{"compound": "Ti3WO8", "space_group": "Immm, #71", "method": "HSE12s", "computed electronic band gap [eV]": 0.00}
{"compound": "wolframite-type MoMgO4", "method": "r2SCAN+D3(BJ)-ATM", "computed electronic band gap [eV]": 2.91, "lab value": "MoMgO4 (C2/m): optical gap 4.97 eV (the energy at which the edge's Urbach tails converge, from 100 to 500 K, by optical absorption, on a single crystal)"}
{"compound": "NiYSiN", "space_group": "P4/nmm, #129", "system": "(100) facet, 7.2 Å film", "method": "hybrid DFT (HSE06)", "computed electronic band gap [eV]": 0.00}
{"compound": "TaTiSb", "space_group": "I4/mmm, #139", "system": "(100) facet, 8.0 Å film", "method": "DFT (LDA)", "computed electronic band gap [eV]": 0.00}
{"compound": "BiY6Se5", "space_group": "C2/m, #12", "method": "BEEF-vdW", "computed electronic band gap [eV]": 0.00}
{"compound": "ZnIr5Ta4", "space_group": "P4/mmm, #123", "system": "(110) facet, 8.1 Å film", "method": "optPBE-vdW", "computed electronic band gap [eV]": 0.00}
{"compound": "TlI3", "space_group": "Pnma, #62", "system": "(001) facet, 9.6 Å film", "method": "HSE12s", "computed electronic band gap [eV]": 2.71}
{"compound": "HgIn4Te3", "space_group": "P2/c, #13", "system": "(010) facet, 8.7 Å film", "method": "HISS", "computed electronic band gap [eV]": 0.00}
{"compound": "Al2InP2Sb", "space_group": "P3m1, #156", "system": "(11-20) facet, 6.1 Å film", "method": "DFT (r2SCAN)", "computed electronic band gap [eV]": 0.43}
{"compound": "ReMo2SSe5", "space_group": "Cm, #8", "system": "nanosheet, 2 layers", "method": "HSE06+D3(BJ)", "computed electronic band gap [eV]": 0.00}
{"compound": "Rh9Ta2Pu", "space_group": "P-3m1, #164", "method": "hybrid DFT (HSE06)", "computed electronic band gap [eV]": 0.00}
{"compound": "AlLa2Si", "space_group": "Pmc21, #26", "system": "(010) facet, 12.1 Å film", "method": "hybrid DFT (HSE06)", "computed electronic band gap [eV]": 0.00}
{"compound": "ScSb3Se4Te2", "space_group": "Cm, #8", "method": "hybrid DFT (HSE06)", "computed electronic band gap [eV]": 0.97}
{"compound": "ScLuS2Br2", "space_group": "Pmm2, #25", "system": "nanosheet, 2 layers", "method": "HISS", "computed electronic band gap [eV]": 3.78}
{"compound": "GaCu3Ta2", "space_group": "P2/m, #10", "method": "hybrid DFT (HSE06)", "computed electronic band gap [eV]": 0.00}
{"compound": "ReNaF6", "space_group": "Fm-3m, #225", "system": "(001) facet, 12.6 Å film", "method": "hybrid DFT (HSE06)", "remark": "doubtful", "computed electronic band gap [eV]": 1.21}